crystal & symmetry & case & functional & remark & result & observed \\
\hline
YNbFe4 & F-43m & - & DFT-PBEsol & - & density 8.009 g/cm³; mean distance to the nearest neighbour 2.591 Å; lattice constant a 6.952 Å; mean distance from the Nb site to its 16 nearest neighbours 2.913 Å & - \\
CuAu-ordered copper indium diselenide & - & at 0.5 GPa & vdW-DF2 & without LO-TO splitting & top optical phonon 182 cm⁻¹ & CuInSe2 (I-42d) at ambient pressure: highest zone-centre phonon 212 cm⁻¹ (unpolarised far-infrared reflectivity) \\
Sn2SSe3 & P-3m1 & - & PBE+D3(BJ) & - & volume 23.6 Å³ per atom & - \\
HfRh3 & #221 & under biaxial strain of -2.4% in the (001) plane & DFT (LDA) & - & theoretical band gap 0.00 eV & unstrained HfRh3 (Cu3Au type, Pm-3m): band gap 0 eV (a metal, no gap) \\
HgSTeZn & #160 & - & DFT-PBE & - & lowest optical phonon at the zone centre (negative if imaginary) 29.19 cm⁻¹ & - \\
Pt8GeSi3 & P2/m & -0.5% biaxial strain in the (001) plane & DFT-PBE & - & density of states within about 0.4 eV of the Fermi level 0.269 states/eV per atom; energy relative to the unstrained cell 0.898 meV/atom; mean in-plane stress, positive in tension -1.697 GPa & - \\
GaS & R-3m & - & vdW-DF-cx & - & bulk modulus 34 GPa & GaS (P63/mmc): bulk modulus 37 GPa \\
Ru5Ti3 & #229 & same cell size and shape as Ti3Fe5 & PW91 & - & net moment 0.11 μB per atom & - \\
HfMoO6Ti & #156 & - & DFT (LDA) & - & volume 9.6 Å³ per atom & - \\
Se4SnZr & - & 2D form, ε_biax = +1.5% in plane & hybrid DFT (HSE06) & - & ionization potential 6.43 eV & - \\
mercury telluride & #216 & ε_[110] = +1.6%, uniaxial & DFT (LDA) & without LO-TO splitting & top optical phonon 117 cm⁻¹ & HgTe (zinc blende, F-43m): highest zone-centre phonon 116 cm⁻¹ (film, 1.5 K, resonant Raman scattering) \\
CuCrS2 & P-3m1 & - & PET-OMat-S (machine-learned potential) & - & energy of formation -0.45 eV per atom & - \\
NaGdS2 & R-3m & - & DFT (r2SCAN) & - & net moment 1.75 μB per atom & saturation moment per atom 1.8 μB (powder, 0.5 K, SQUID magnetometry) \\
GeO6Si2 & #21 & under biaxial strain of +1% in the (001) plane & HSE06@PBE & - & theoretical smallest direct gap 6.775 eV & - \\
F12Li2TiW & #166 & under biaxial strain of -3% in the (0001) plane & PET-MAD-S 1.6+D3(BJ) (machine-learned potential) & - & energy relative to the unstrained cell 4.758 meV/atom; mean in-plane stress, positive in tension -1.700 GPa & - \\
O4SiSn & #65 & - & DFT-PBE & - & shear modulus (Hill average) 95.13 GPa; Young's modulus (Hill average) 247.2 GPa & - \\
silicon & #12 & - & Tersoff (force field) & - & volume 21.0 Å³ per atom & Si (Fd-3m): volume 20.02 Å³/atom (diffraction) \\
fct CoPt & - & - & RPBE & - & net moment 1.15 μB per atom & net moment 1.2 μB/atom \\
InGaN2 & P3m1 & +2% uniaxial strain along [11-20] & DFT-PBE & doubtful: the gap is so narrow that the bands may be crossed or inverted & theoretical smallest direct gap 0.058 eV & In0.5Ga0.5N (alloy, wurtzite, P63mc): band gap 1.75 eV (film, 295 K, optical absorption) \\
Al3GaO6 & #155 & - & PW91 & doubtful: it includes the strain energy of another functional's geometry & energy of formation -2.72 eV per atom & - \\
W2Mo2Se3Te5 & Pm & - & PBE+D3(BJ) & - & lattice constant a 6.132 Å; lattice constant b 3.396 Å; lattice constant c 13.09 Å; density 8.747 g/cm³; mean distance to the nearest neighbour 2.655 Å; β of the conventional cell 92.19 ° & - \\
HgI2NSb & #38 & - & rev-vdW-DF2 & - & density 5.890 g/cm³; mean distance to the nearest neighbour 2.395 Å; lattice constant a 4.055 Å; lattice constant c 7.527 Å; mean distance from the Sb site to its first shell of neighbours 1.847 Å & - \\
O3-NaO2Rh & - & under biaxial strain of +1.5% in the (0001) plane & DFT-PBEsol & - & lattice constant a 3.169 Å; lattice constant c 15.03 Å; density 6.019 g/cm³; mean distance to the nearest neighbour 2.150 Å; shortest distance from Na to its first shell of neighbours 2.389 Å; longest distance from Na to its first shell of neighbours 2.389 Å & unstrained NaO2Rh (R-3m): a = 3.097, c = 15.527 Å (diffraction) \\
moissanite-6H (silicon carbide) & - & initial structure: P63mc, variant 1 & PET-OMat-S (machine-learned potential) & doubtful: it includes the strain energy of another functional's geometry & energy of formation -0.26 eV per atom & formation enthalpy -65.2 kJ/mol (6H, 298 K) \\